DFT results

As measured, Se2Zr (P-3m1) has an ionisation energy of 6.12 eV (single crystal, (001) face, photoemission). According to HSE06@PBE, the (1 0 0) surface of orthorhombic Se2Zr [Pca21] (10.0 Å thin film) has an ionisation energy of 4.57 eV.
According to DFT (r2SCAN), the (100) surface of Ba4BiI5 [Immm] (5.2 Å film) has an ionisation energy of 3.82 eV.
At the DFT (LDA) level, the (100) surface of Ga2AlP3 [C2] (11.6 Å film) shows an ionisation energy of 5.61 eV.
According to DFT-PBEsol, the (11-20) surface of trigonal AlAs2In [P3m1] (16.6 Å thin film) has an ionisation energy of 4.98 eV.
At the HISS level, a free-standing 2D crystal of Hf3PtS8 shows an ionisation energy of 7.22 eV.
According to HISS, a free-standing 2D crystal of monoclinic AlCl6Co [C2] (thickness of 2 layers) has an ionisation energy of 9.13 eV.
In the lab, GaP (F-43m) shows an ionisation energy of 5.86 eV. According to DFT (r2SCAN), the (11-20) surface of wurtzite GaP [P63mc] (3.8 Å thin film) has an ionisation energy of 6.00 eV.
At the DFT (LDA) level, a free-standing 2D crystal of monoclinic PtS10Sn4 [C2/m] (number of layers: 1) shows an ionisation energy of 6.53 eV.
At the hybrid DFT (HSE06) level, the (1 1 0) surface of orthorhombic Mg2S2SeZn [Cmc21] (18.0 Å thin film) shows an ionisation energy of 7.02 eV.
According to DFT-PBEsol, the (010) surface of Ag2CrGaF8 [Cmmm] (3.8 Å film) has an ionisation energy of 5.97 eV.
At the DFT-PBEsol level, the (10-11) surface of hexagonal GeO2 (13.8 Å thin film) shows an ionisation energy of 7.66 eV.
According to DFT (r2SCAN), the (11-20) surface of trigonal Hg2S3TeZn2 [P3m1] (8.1 Å thin film) has an ionisation energy of 5.55 eV.
At the TASK level, a free-standing 2D crystal of monoclinic Pt2S2Se4Zr [Cm] (number of layers: 1) (remark: doubtful) shows an ionisation energy of 5.93 eV.
At the hybrid DFT (HSE06) level, the (0 0 1) surface of cubic Se2Ti [Fd-3m] (10.0 Å thin film) shows an ionisation energy of 5.97 eV.
At the HSEsol level, the (1 0 0) surface of orthorhombic Br5Fr4Rb [Immm] (5.1 Å thin film) shows an ionisation energy of 6.24 eV.
According to hybrid DFT (HSE06), the (1 0 0) surface of tetragonal Ac2MgO4 [I4/mmm] (7.9 Å thin film) has an ionisation energy of 4.89 eV.